DFT results

compound  space group  case  theory  result  lab value
trigonal ordered Mg₀.₅Zn₀.₅O  No. 156  gallium at the zinc position (site 3 of 3), sublattice concentration 1/9  DFT (PBEsol)  cell parameter a 3.237 Å; cell length c 15.81 Å; mean distance between the dopant and its 4 nearest neighbours 1.893 Å; lattice volume change on a per-atom basis 0.627 %  -
α-germanium monosulfide  -  -  rVV10  cell parameter a 10.82 Å; lattice constant b 3.727 Å; cell length c 4.410 Å; crystal density 3.911 g/cm3; average nearest-neighbor distance 2.487 Å; average interlayer distance d 5.408 Å  a = 10.47, b = 3.641, c = 4.297 Å (diffraction, on the paper's own axes), density 4.2 g/cm³ (orthorhombic, B16 type)